CdGa2O4 in P-42m, Si substituting for Ga, 1 in 8 by hybrid DFT (HSE06) → calculated width of the largest electronic gap close to E_F 2.936 eV, calculated E_gap (HOMO-LUMO) 0.000 eV; vs observed: undoped CdGa2O4 (Fd-3m): band gap = 3.5 eV (powder, diffuse reflectance)
hexagonal La2O2S in P-3m1, As substituting for S, under +3% of biaxial strain in the (0001) plane, 16.7% As by DFT (PBEsol) → calculated width of the largest electronic gap close to E_F 1.955 eV, calculated E_gap (HOMO-LUMO) 0.000 eV
ordered Hf₂.₅Zr₀.₅N₂O₃ in Cm, #8, F_O (site 2 of 6), 16.7% F by WC → calculated width of the largest electronic gap close to E_F 2.786 eV, calculated E_gap (HOMO-LUMO) 0.000 eV
Cs3H2F in P-3m1 by hybrid DFT (HSE06) → calculated width of the largest electronic gap close to E_F 3.803 eV, calculated E_gap (HOMO-LUMO) 3.803 eV
CaCrF5 in C2/c, O substituting for F (site 2 of 3), 1 in 20 by hybrid DFT (HSE06) → calculated width of the largest electronic gap close to E_F 3.154 eV, calculated E_gap (HOMO-LUMO) 3.154 eV, total magnetization of the cell 11 μB, maximum site-projected spin moment 2.549 μB
Ga₃Al₂N₄P in Cm, #8, neutral V_Ga (site 3 of 3), 30-atom cell by DFT (r2SCAN) (remark: doubtful) → calculated width of the largest electronic gap close to E_F 0.717 eV
SiSSe in C2/m, #12, As_S, 25% As by HISS → calculated width of the largest electronic gap close to E_F 2.006 eV, calculated E_gap (HOMO-LUMO) 2.006 eV, total magnetization of the cell 1 μB, maximum site-projected spin moment 0.407 μB
wolframite-type InVO₄, Ga_V, 1 in 4 by DFT (PBEsol) (remark: doubtful) → calculated width of the largest electronic gap close to E_F 1.720 eV